Calculated properties

Crystal & Symmetry & Case & Functional & Remark & Result & lab value \\
\hline
Ti2NbVO8 & C2/m, #12 & under 6 GPa pressure & PBEsol & - & net magnetic moment μ 0.17 Bohr magnetons per atom & - \\
NbMoSe3S & P3m1, #156 & - & r2SCAN+rVV10 & - & D(EF) 0.464 states/eV per atom & - \\
TiGeO4 & Cmmm, #65 & - & MACE-MPA-0 (machine-learned potential) & - & bulk modulus B 189 GPa & - \\
NbMoN2 & P-3m1, #164 & - & PBE & - & E_f -0.69 eV/atom & - \\
Si3CGe2 & P3m1 & +3% biaxial strain in the (0001) plane & GFN1-xTB (tight binding) & - & volume 19.7 Å^3/atom & - \\
ScBi2AlO6 & R3, #146 & - & RPBE & doubtful: it includes the strain energy of another functional's geometry & E_f -2.04 eV/atom & - \\
Tl2MnCoCl6 & P-3m1, #164 & - & PET-OMat-S (machine-learned potential) & - & volume 26.6 Å^3/atom & - \\
Ba2CaIrO6 & Fm-3m & - & PBE & not the ground state & unit cell dimension a 8.449 Å; crystal density 6.640 g/cm^3; average distance from each atom to its closest neighbor 2.190 Å; distance from calcium to the closest atom in its first coordination shell 2.276 Å; maximum distance from Ca to its first-shell neighbors 2.276 Å & a = 8.364 Å (298 K, diffraction) \\